Simulation summary

1. monoclinic ordered Hf0.5Zr0.5SeTe (P2/m), uniaxial ε_[001] = +2.4%, ε_⊥ = 0: r²SCAN+D3(BJ) density of states within about 0.2 eV of the Fermi level 0.073 states/eV per atom, energy relative to the unstrained cell 4.845 meV/atom, uniaxial stress, positive in tension 2.250 GPa
2. monoclinic Nb2WCN2 (Pm): DFT (PBEsol) density of states within about 0.2 eV of the Fermi level 0.188 states/eV per atom
3. tetragonal ZnSnCd2O4 (I4mm), constrained to the ZnSnGe2O4 lattice: DFT (PBE) density of states within about 0.2 eV of the Fermi level 0.194 states/eV per atom
4. rhombohedral iron sesquisulfide (R-3c), +3% [0001] uniaxial strain: DFT (PBEsol) (remark: doubtful) density of states within about 0.2 eV of the Fermi level 0.499 states/eV per atom
5. rhombohedral TiWCP (R3m): WC density of states within about 0.2 eV of the Fermi level 0.524 states/eV per atom, mean Fermi velocity 3.914 10⁵ m/s
6. rhombohedral Hg2AsF (R3m): DFT-LDA density of states within about 0.2 eV of the Fermi level 0.205 states/eV per atom
7. monoclinic RhNi2Al6 (C2/m), at p = 15 GPa: DFT (PBE) (remark: doubtful) density of states within about 0.2 eV of the Fermi level 0.385 states/eV per atom
8. trigonal TaReS2Te2 (P3m1), (0001) plane strained biaxially by -1.5%: DFT-LDA density of states within about 0.2 eV of the Fermi level 0.911 states/eV per atom
9. Mn2Ir4HgGe (R-3m), +3% biaxial strain in the (0001) plane: DFT-LDA density of states within about 0.2 eV of the Fermi level 0.651 states/eV per atom, spin polarisation near the Fermi level 85.28 %, largest spin moment on one atom 3.382 μB
10. monoclinic Ag2Ni3Sn2 (C2/m), -1.5% [010] uniaxial strain: DFT (PBE) density of states within about 0.2 eV of the Fermi level 0.625 states/eV per atom, energy relative to the unstrained cell 0.759 meV/atom, uniaxial stress, positive in tension -0.983 GPa
11. trigonal MoReS3Se (P3m1): DFT-LDA density of states within about 0.2 eV of the Fermi level 0.402 states/eV per atom
12. PtReSe4 (P2/m): DFT (r2SCAN) density of states within about 0.2 eV of the Fermi level 0.549 states/eV per atom
13. trigonal NbPI (P3m1): PBE+D3(BJ) density of states within about 0.2 eV of the Fermi level 0.988 states/eV per atom, mean Fermi velocity 3.016 10⁵ m/s
14. LaMn2Si2 (I4/mmm): DFT (PBEsol) density of states within about 0.2 eV of the Fermi level 0.597 states/eV per atom, spin polarisation near the Fermi level -4.57 %, largest spin moment on one atom 1.811 μB; vs observed: ordered moment 2.74 μB (for Mn, 4.2 K, neutron powder diffraction)
15. S (Pm-3m): PBE+D3(BJ) density of states within about 0.2 eV of the Fermi level 0.445 states/eV per atom
16. tetragonal NiAuMg2 (P4/mmm), (110) plane strained biaxially by -0.5%: DFT (PBE) density of states within about 0.2 eV of the Fermi level 0.452 states/eV per atom, mean Fermi velocity 6.757 10⁵ m/s, energy relative to the unstrained cell 0.031 meV/atom, mean in-plane stress, positive in tension -0.195 GPa
17. hexagonal WTaS4 (P-6m2): DFT-LDA density of states within about 0.2 eV of the Fermi level 0.383 states/eV per atom
18. trigonal Cr3Ta3C4 (P-3m1), at p = 5 GPa: DFT (PBEsol) density of states within about 0.2 eV of the Fermi level 0.760 states/eV per atom, spin polarisation near the Fermi level 4.25 %, largest spin moment on one atom 0.777 μB
19. A15 Ti3Hg (Pm-3n): LDA (VWN) (remark: doubtful: the average over energy may be far from the value at the Fermi level itself, and can even change the other way) density of states within about 0.2 eV of the Fermi level 0.917 states/eV per atom
20. delta′-dititanium nitride, -1.5% biaxial strain in (100), no Poisson relaxation: DFT (PBE) density of states within about 0.2 eV of the Fermi level 0.434 states/eV per atom, energy relative to the unstrained cell 7.847 meV/atom, mean in-plane stress, positive in tension -6.767 GPa
21. tetragonal KNaPbN2 (P-4m2), +0.75% [110] uniaxial strain: rev-vdW-DF2 (remark: doubtful) density of states within about 0.2 eV of the Fermi level 0.175 states/eV per atom
22. hexagonal ordered Hf0.5Zr0.5N (P-6m2): DFT (PBEsol) density of states within about 0.2 eV of the Fermi level 0.259 states/eV per atom, mean Fermi velocity 4.816 10⁵ m/s
23. tetragonal Ni2HgSi (P4/mmm), at p = 16 GPa: DFT (PBE) density of states within about 0.2 eV of the Fermi level 0.330 states/eV per atom, mean Fermi velocity 6.511 10⁵ m/s
24. NbTlAlAs2 (P-4m2): DFT (PBEsol) density of states within about 0.2 eV of the Fermi level 0.439 states/eV per atom
25. monoclinic ZrPdTe2S2 (P2/m): DFT (PBEsol) density of states within about 0.2 eV of the Fermi level 0.294 states/eV per atom
26. tetragonal LaCo2B2 (I4/mmm), (001) plane strained biaxially by -0.8%: DFT-LDA density of states within about 0.2 eV of the Fermi level 0.453 states/eV per atom, energy relative to the unstrained cell 1.758 meV/atom, mean in-plane stress, positive in tension -2.821 GPa
27. cubic TiTaMo2 (Fm-3m): revPBE density of states within about 0.2 eV of the Fermi level 1.256 states/eV per atom, mean Fermi velocity 4.744 10⁵ m/s
28. tetragonal SnSi2 (I4/mmm), (110) plane strained biaxially by -1.5%: DFT (PBE) density of states within about 0.2 eV of the Fermi level 0.447 states/eV per atom, mean Fermi velocity 13.08 10⁵ m/s
29. hexagonal VNbC2 (P-6m2), (0001) plane strained biaxially by -1%: revPBE density of states within about 0.2 eV of the Fermi level 0.572 states/eV per atom, mean Fermi velocity 3.643 10⁵ m/s, energy relative to the unstrained cell 3.170 meV/atom, mean in-plane stress, positive in tension -4.725 GPa
30. BiO2 (P42/mnm): r²SCAN+SOC density of states within about 0.2 eV of the Fermi level 0.360 states/eV per atom
31. monoclinic ordered PtGe0.25Si0.75 (Pm), constrained to the Ni4GeSi3 lattice: DFT (PBE) density of states within about 0.2 eV of the Fermi level 0.200 states/eV per atom
32. CuPt-type GaAs0.5Sb0.5, -0.5% [0001] uniaxial strain: DFT (PBE) density of states within about 0.2 eV of the Fermi level 0.028 states/eV per atom, energy relative to the unstrained cell 0.216 meV/atom, uniaxial stress, positive in tension -0.500 GPa